{"compound": "indium monosulfide", "space_group": "Pnnm", "system": "point defect Si_S, 1 in 16", "measured": "undoped InS (orthorhombic, Pnnm): band gap = 2.11 eV (single crystal, 10 K, optical absorption)", "method": "hybrid DFT (HSE06)", "calculated max. energy gap near E_F [eV]": 2.022, "calculated energy gap between occupied and unoccupied states [eV]": 2.022}
{"compound": "Nb3SBr7", "space_group": "P3m1", "system": "sheet, 3 layers", "method": "DFT (LDA)", "remark": "doubtful", "EA [eV]": 6.09}
{"compound": "MgHgZn2Te4", "space_group": "R3m", "system": "In substituting for Zn (site 2 of 2), 1 in 8", "method": "MS-PBEl", "remark": "doubtful: it includes the strain energy of another functional's geometry", "substitution energy [eV]": 0.85}
{"compound": "AgInS2O8", "space_group": "C2/m", "method": "hybrid DFT (HSE06)", "V/N [Å3/atom]": 14.4}
{"compound": "Ir2CoAl", "space_group": "P3m1", "system": "(11-20) facet, 4.1 Å film", "method": "DFT (LDA)", "net magnetic moment μ [μB/atom]": 0.25}
{"compound": "ScTi2Co3", "space_group": "P4/mmm", "method": "DFT (PBEsol)", "density of states within about 0.4 eV of the Fermi energy [states/eV per atom]": 1.013, "spin polarisation in the vicinity of the Fermi level [%]": 0.25, "maximum local spin moment [μB]": 0.234}
{"compound": "MoSi2-type Au2Al", "space_group": "I4/mmm", "system": "point defect Mg_Al, 1 in 9", "method": "DFT (PBEsol)", "density of states within about 0.4 eV of the Fermi energy [states/eV per atom]": 0.241}
{"compound": "Tl4NiPtBr8", "space_group": "I4/mmm", "method": "hybrid DFT (HSE06)", "crystallographic density D_x [g/cm3]": 5.653, "mean nearest-neighbour distance [angstrom]": 2.701, "unit-cell edge length a [angstrom]": 10.62, "c-axis lattice parameter [angstrom]": 8.919, "mean interatomic distance between platinum and its 4 nearest neighbouring atoms [angstrom]": 2.440, "mean interatomic distance between nickel and its 4 nearest neighbouring atoms [angstrom]": 2.345}
{"compound": "actinium oxychloride", "space_group": "P4/nmm", "measured": "volume = 21.31 Å³/atom (diffraction)", "method": "MACE-MPA-0 (machine-learned potential)", "V/N [Å3/atom]": 21.8}
{"compound": "Zr5NbC6", "space_group": "C2/m", "system": "neutral point defect B_i, 36-atom cell", "method": "DFT (r2SCAN)", "density of states within about 0.4 eV of the Fermi energy [states/eV per atom]": 0.210}
{"compound": "RuCu3Al6", "space_group": "P3m1", "system": "neutral Cu vacancy (site 3 of 3), 30-atom cell", "method": "MS-PBEl", "density of states within about 0.4 eV of the Fermi energy [states/eV per atom]": 0.249}
{"compound": "inverse Heusler Fe2CoGe", "system": "point defect Cu_Fe (next to 4 Fe and 4 Ge), 25% Cu", "method": "DFT (PBEsol)", "density of states within about 0.4 eV of the Fermi energy [states/eV per atom]": 0.688, "spin polarisation in the vicinity of the Fermi level [%]": -34.57, "total magnetization of the cell [μB]": 9.227, "maximum local spin moment [μB]": 2.614}